Calculated properties

Within DFT (r2SCAN), Sc₂GeS (R3̄m) (remark: without scattering by electrons; metallic, and in good metals electrons carry most of the heat; the lattice part leaves out scattering by electrons, so may be too high) is found to have an electronic thermal conductivity by Wiedemann Franz at 300 K of 28.00 W/(m K), a lattice thermal conductivity along a at 300 K by the Boltzmann equation in r2SCAN of 13.77 W/(m K), a lattice thermal conductivity along b at 300 K by the Boltzmann equation in r2SCAN of 13.77 W/(m K), a lattice thermal conductivity along c at 300 K by the Boltzmann equation in r2SCAN of 13.51 W/(m K), a mean lattice thermal conductivity with one isotope of each element at 300 K by the Boltzmann equation in r2SCAN of 14.23 W/(m K) and a lattice thermal conductivity in its best direction at 300 K by the Boltzmann equation in r2SCAN of 13.77 W/(m K).
CuGaSeS (Cc) (temperature: 600, bands: hse06, carriers: electrons, doping: 19) was studied in r2SCAN's bands fitted to HSE06's (with spin-orbit coupling), where its band gap of the bands used, in HSE06 with spin-orbit coupling equals 1.72 eV.
Within DFT (r2SCAN), TaAu4 (I4/mmm) is found to have a density of 18.42 g/cm³, an energy above competing phases of -4 meV/atom, a cohesive energy of 4.39 eV/atom and a states at Fermi level of 0.40 per eV per atom.
Tl₂In intermetallic (Cmmm) was studied in DFT (r2SCAN), where its volume equals 28.9 Å³ per atom.
Mg3NiSi3 (C2/m) was studied in DFT (r2SCAN), where its London penetration depth without defects in r2SCAN, with any correction for spin-orbit coupling equals 53 nm, its coherence length without defects in r2SCAN, with any correction for spin-orbit coupling equals 1557 nm, its product of λ and the phonons' mean square energy equals 261 meV² and its logarithmic mean energy of the phonons that couple in r2SCAN, with any correction for spin-orbit coupling equals 17.8 meV.
Within DFT (r2SCAN), ZnIn₂SnSb₄ (zinc indium tin antimonide) (I4̄2m) is found to have a formation energy of -0.17 eV per atom.
Within DFT (r2SCAN), Mn₄C (manganese carbide) (Pm3̄m) is found to have a density of 6.02 g/cm³, an energy above competing phases of -29 meV/atom, a cohesive energy of 4.18 eV/atom and a states at Fermi level of 0.42 per eV per atom.
Within a fit to the RPA's screening (on r2SCAN's bands), LiNbO3-type LiTaO₃ is found to have an inverse range of the screening of 1.40 Å⁻¹.
ilmenite-type LiAsO₃ was studied in DFT (r2SCAN), where its volume equals 9.5 Å³ per atom. Experimentally, it has a volume of 9.48 Å³/atom (diffraction).
Within r2SCAN+U, NaMnAsO₄ (Pnma) is found to have a free path beyond which half of the heat is carried at 300 K by the Boltzmann equation in r2SCAN+U of 18.9 nm and a share of the heat-carrying phonons' scattering that is by four-phonon collisions at 300 K by the Boltzmann equation in r2SCAN+U of 9.6 %.
MgCN₂ (R3̄m) was studied in hybrid DFT (HSE06), where its lattice thermal conductivity along a at 300 K by the Boltzmann equation in HSE06 equals 19.80 W/(m K), its lattice thermal conductivity along b at 300 K by the Boltzmann equation in HSE06 equals 19.80 W/(m K), its lattice thermal conductivity along c at 300 K by the Boltzmann equation in HSE06 equals 25.84 W/(m K), its free path beyond which half of the heat is carried at 300 K by the Boltzmann equation in HSE06 equals 19.3 nm, its mean lattice thermal conductivity with one isotope of each element at 300 K by the Boltzmann equation in HSE06 equals 22.52 W/(m K) and its share of the heat-carrying phonons' scattering that is by four-phonon collisions at 300 K by the Boltzmann equation in HSE06 equals 27.8 %.
LiMgAsO₄ (101) (Pnma) was studied in r2SCAN+U, where its surface energy equals 0.82 J/m².
O3-NaTiO2 (R-3m) was studied in Meep, on r2SCAN, where its wire-grid extinction ratio at 248 nm equals 6.2 dB and its wire-grid transmittance at 248 nm equals 80 %.
Within DFT (r2SCAN), CsCuZrSe₃ (cesium copper zirconium selenide) (Cmcm) is found to have a formation energy of -1.34 eV per atom.
Pr₄CoNi intermetallic (Pmc2₁) was studied in DFT (r2SCAN), where its density equals 7.15 g/cm³, its energy above competing phases equals 61 meV/atom and its states at Fermi level equals 0.92 per eV per atom.
Within r2SCAN+rVV10, Sr2Ni (C2/m) is found to have a formation energy of 0.02 eV per atom.